{"compound": "In5GaP3Sb3", "space_group": "Pmm2", "method": "LAK", "remark": "doubtful: it includes the strain energy of another functional's geometry", "formation energy [eV per atom]": -0.32}
{"compound": "UZn2P2O10", "space_group": "C2/m", "method": "HISS", "remark": "doubtful", "hole effective mass mh* harmonically averaged over directions [m_e]": 2.283}
{"compound": "GaSc3N3As", "space_group": "P3m1", "method": "MS2", "remark": "doubtful: it includes the strain energy of another functional's geometry", "formation energy [eV per atom]": -1.01}
{"compound": "dibismuth tritelluride", "space_group": "C2/m", "method": "vdW-DF2", "compression modulus [GPa]": 21, "expt.": "Bi2Te3 (R-3m): bulk modulus 28.1 GPa (powder, equation-of-state fit below 3.2 GPa)"}
{"compound": "CePtIn2", "space_group": "Cmcm", "method": "optPBE-vdW", "remark": "doubtful: the average over energy may be far from the value at the Fermi level itself, and can even change the other way", "density of electronic states g(E) within roughly 0.2 eV on either side of the Fermi level [states/eV per atom]": 2.252}
{"compound": "NbMoSe4", "space_group": "P-3m1", "method": "r2SCAN+D3(BJ)", "volume per atom [Å3/atom]": 21.3}
{"compound": "Hg4Cd3Se2Te5", "space_group": "R3m", "method": "r2SCAN", "volume per atom [Å3/atom]": 33.6}
{"compound": "CsRbReO4", "space_group": "I-4", "method": "PBEsol", "frequency of the lowest Γ-point optical mode (negative values denote imaginary frequencies) [cm^-1]": 40.18}
{"compound": "MgSe2", "space_group": "Pa-3", "system": "in the MgTe2 lattice", "method": "PBEsol", "remark": "without LO-TO splitting", "highest-frequency Γ mode without LO–TO splitting [cm^-1]": 242}
{"compound": "Ga2BPAs2", "space_group": "Imm2", "system": "biaxially strained by +1% in the (001) plane", "method": "HSE06", "computed direct gap Eg,dir [eV]": 1.385, "hole effective mass mh* harmonically averaged over directions [m_e]": 0.203, "E(ε) − E(0) [meV atom⁻¹]": 1.943, "mean biaxial stress (tension positive) [GPa]": 1.699}
{"compound": "PbAt2", "space_group": "P63mc", "method": "r2SCAN+rVV10", "conduction-band effective mass [m_e]": 0.22}
{"compound": "Fe3AlInSi3", "space_group": "P-1", "system": "-2% biaxial strain in the (001) plane", "method": "HSE06", "computed direct gap Eg,dir [eV]": 0.872, "mean biaxial stress (tension positive) [GPa]": -8.275}
{"compound": "Rb2CsNbO4", "space_group": "I-4", "method": "LDA", "remark": "doubtful: it includes the strain energy of another functional's geometry", "relative energy vs. I-42m ordering [meV atom⁻¹]": 19.29}
{"compound": "AgLiWO4", "space_group": "I-4", "method": "HSE06", "computed bandgap [eV]": 4.29}
{"compound": "Nb3Pd4Si4", "space_group": "Immm", "method": "r2SCAN", "density of electronic states g(E) within roughly 0.4 eV on either side of the Fermi level [states/eV per atom]": 0.536, "G_VRH [GPa]": 69.24, "Hill Young's modulus EH [GPa]": 185.0, "Hill-averaged Poisson ratio": 0.336, "longitudinal sound velocity vl (polycrystalline) [km/s]": 5.885, "transverse elastic wave velocity in the polycrystal [km/s]": 2.926}
{"compound": "Rb2ScRuO6", "space_group": "Fm-3m", "method": "MACE-MPA-0 (machine-learned potential)", "frequency of the lowest Γ-point optical mode (negative values denote imaginary frequencies) [cm^-1]": 121.4}